First-principles data

We ran r2SCAN on Ga2Mn3Y3B (P-62m) and found that its magnetic moment per atom is 0.00 Bohr magnetons per atom.
When Os3Ta3SiB2 (P-62m) is calculated with r2SCAN, the magnetic moment per atom is 0.00 Bohr magnetons per atom.
When sodium yttrium carbonate (R-3) is calculated with r2SCAN, the magnetic moment per atom is 0.00 Bohr magnetons per atom.
We ran r2SCAN on Sn2AgLu (P4/mmm) and found that its magnetic moment per atom is 0.00 Bohr magnetons per atom.
We ran r2SCAN on KBH4S4 (Cc) and found that its magnetic moment per atom is 0.00 Bohr magnetons per atom.
When CuNiSc3Si (Cmc21) is calculated with r2SCAN, the magnetic moment per atom is 0.00 Bohr magnetons per atom.
We ran r2SCAN+U on AgVF7 (Imma) and found that its magnetic moment per atom is 0.00 Bohr magnetons per atom.
We ran r2SCAN on BiOF (P-62m) and found that its magnetic moment per atom is 0.00 Bohr magnetons per atom.
When lithium perrhenate (I41/a) is calculated with r2SCAN, the magnetic moment per atom is 0.00 Bohr magnetons per atom.
We ran LDA on Co2LaAs2 (I4/mmm) and found that its magnetic moment per atom is 0.29 Bohr magnetons per atom. When it is measured, the saturation moment per atom is 0.2 μB (single crystal, 2 K, magnetization against field).
When Co2TeO6 (P-31m) is calculated with r2SCAN+U, the magnetic moment per atom is 0.00 Bohr magnetons per atom.
We ran r2SCAN on Mn2PrSb3O12 (P2) (remark: 4f moments left out) and found that its magnetic moment per atom is 0.00 Bohr magnetons per atom.
We ran r2SCAN+rVV10 on Bi4O5Te (P1) and found that its magnetic moment per atom is 0.00 Bohr magnetons per atom.
When LiNbO3-type magnesium metastannate is calculated with PBE, the magnetic moment per atom is 0.00 Bohr magnetons per atom.
We ran r2SCAN on CeAgK2Br6 (Fm-3m) and found that its magnetic moment per atom is 0.10 Bohr magnetons per atom.
When MnO2 (I-4) is calculated with r2SCAN+U, the magnetic moment per atom is 1.00 Bohr magnetons per atom.
We ran r2SCAN on Pb3BaLi2 (P6/mmm) and found that its magnetic moment per atom is 0.00 Bohr magnetons per atom.
When TaLu3O7 (R3m) is calculated with r2SCANh, the magnetic moment per atom is 0.00 Bohr magnetons per atom.
We ran PBE on yttrium(III) selenide (Fddd) and found that its magnetic moment per atom is 0.00 Bohr magnetons per atom.
We ran r2SCAN+rVV10 on RhLaAs (I41md) and found that its magnetic moment per atom is 0.00 Bohr magnetons per atom.
When NH4P (P-1) is calculated with r2SCAN+D4, the magnetic moment per atom is 0.00 Bohr magnetons per atom.
When Pd6YLa (P4/mmm) is calculated with r2SCAN, the magnetic moment per atom is 0.00 Bohr magnetons per atom.
When bismuth ferrite (Cm) is calculated with r2SCAN+U, the magnetic moment per atom is 0.00 Bohr magnetons per atom. When BiFeO3 (perovskite) is measured, the saturation moment per atom is 0.01 μB (in a saturating field, 5 K, weak ferromagnetism of canted antiferromagnet, epitaxial film, SQUID magnetometry).
When NiMnS2 (P63mc) is calculated with HSE06, the magnetic moment per atom is 0.75 Bohr magnetons per atom.